Calculated properties

| Formula | Symmetry | System | Method | Result | observed |
|---|---|---|---|---|---|
| LiRhF4 | P21/c | - | r2SCAN | average volume per atom 10.9 Å^3/atom | - |
| tantalum oxyphosphate | #85 | - | HSE06 | calculated band gap Eg 5.57 eV | - |
| TlSeO₂F | #11 | - | vdW-DF-cx | calculated band gap Eg 2.65 eV | - |
| LaCoGe | P4/nmm | (001) surface | r2SCAN+rVV10 | work function 2.20 eV | - |
| NbIBr | #216 | (100)-oriented surface | HSE06, with the vacuum from r2SCAN | HSE06 ionisation potential (IP) 4.91 eV; HSE06 electron affinity 2.82 eV | - |
| BaIrIn | #129 | - | PBE | net magnetization 0.00 μB per atom | - |
| Pt₃In on Rh(111) at 170 °C and +1.5% strain | - | - | VASP (RPBE) | centre of gravity of the d band -2.31 eV; lowest swap energy with the first subsurface layer 0.33 eV; adsorption energy of CO -0.863 eV; M-CO stretch of top-site CO 474 1/cm; fractional surface coverage (θ) of CO 0.003 ML | - |
| ScRuH | Pmma | (001) surface | r2SCAN | surface energy per unit area 1.74 J/m2 | - |
| Cu3Sb4Se8 | Pm | - | PBE | calculated density 5.64 g/cm3; energy relative to competing phases 24 meV per atom; atomization energy per atom 3.02 eV/atom; electronic density of states at the Fermi level N(EF) 0.45 per eV per atom | - |
| UTiO₅ | #57 | - | HSE06 | calculated smallest direct gap 2.41 eV | - |
| CuAlS2 | P-4m2 | - | HSE06 | calculated smallest direct gap 2.76 eV | CuAlS2 (I-42d): band gap 3.5 eV (optical absorption and thermoreflectance) |
| Ag₂SnCl₆ | #162 | - | PBEsol | net magnetization 0.00 μB per atom | - |
| SrPd₂As₂ | #123 | (112)-oriented surface | r2SCAN | surface energy per unit area 0.74 J/m2 | - |
| PrCo₂Ga₅ | #71 | - | r2SCAN | energy relative to competing phases 38 meV per atom | - |
| CLYC (CLYC) | - | - | r2SCAN+rVV10 | ΔHf -2.54 eV/atom | - |
| hafnium nitride bromide | #59 | (001)-oriented surface | band alignment in G0W0 (on r2SCAN's bands) | ionization energy (G0W0) 7.18 eV; EA (G0W0, most stable surface) 3.66 eV | - |